Computed values

Calculations on ZrIBr₂ (C2/m, No. 12) with HSEsol yield a cell volume per atom of 33.4 Å3/atom.

With r²SCAN+rVV10, we obtain for RbBaPS4 (Pnma) a volumetric mass density of 3.29 g/cm³, an energy relative to competing phases of -28 meV/atom and a cohesive energy of the solid of 4.13 eV atom⁻¹.

Calculations on NaPbGdCl6 (P-1) with r2SCAN yield a magnetization M of 0.78 Bohr magnetons per atom.

Calculations on hollandite KRu₄O₈ with r2SCAN yield a max. atomic moment of 0.81 μB, a magnetization of 0.00 T, an abs((N_↑ − N_↓)/(N_↑ + N_↓)) at E_F of 0.0 % and a FM stabilisation energy against the most favourable competing order of -67 meV per magnetic atom.

Calculations on Ag3Sb (I4/mmm) with r2SCAN yield a cell volume per atom of 19.5 Å3/atom. Measurements on Ag3Sb (Pmm2) find a volume of 18.93 Å³/atom (diffraction).

Calculations on Mn₂(SO₃)(OH)₂ (Pnma, No. 62) with r²SCAN+U yield a max. atomic moment of 4.24 μB, a magnetization of 0.00 T and a FM stabilisation energy against the most favourable competing order of -15 meV per magnetic atom.

With HSE06, we obtain for LiAuF4 (P21/c) a calculated energy band gap of 4.17 eV.

With HSE06, we obtain for magnesium hexafluorotitanate (MgTiF₆) (Fm-3m, No. 225) a cell volume per atom of 14.2 Å3/atom.

With r²SCANh, we obtain for RbNiMoF6 (F-43m) a calculated energy band gap of 3.00 eV.

Calculations on Y₂ZnFeO₆ (P2₁/c, No. 14) (double counting: following, kelvin: 600) with PBEsol+DMFT at 600 K, paramagnetic yield a calculated energy gap of the paramagnetic state from dynamical mean-field theory of 0.7 eV, a largest screened local moment along one axis from paramagnetic DMFT of 3.9 μB and a largest DMFT instantaneous on-site magnetic moment (z component) of 3.98 μB.

With r2SCAN, we obtain for CuC₄N₃ (R-3c, No. 167) a magnetization M of 0.00 Bohr magnetons per atom.

With r²SCAN+rVV10 with independent particles and HSE06's gap, at 589 nm, we obtain for KTlCl₂ (P4/mmm, No. 123) (gap: HSE06, wavelength: 589, thickness: 500) a 589 nm refractive index of 1.92 and a birefringence at a wavelength of 589 nm of 0.004.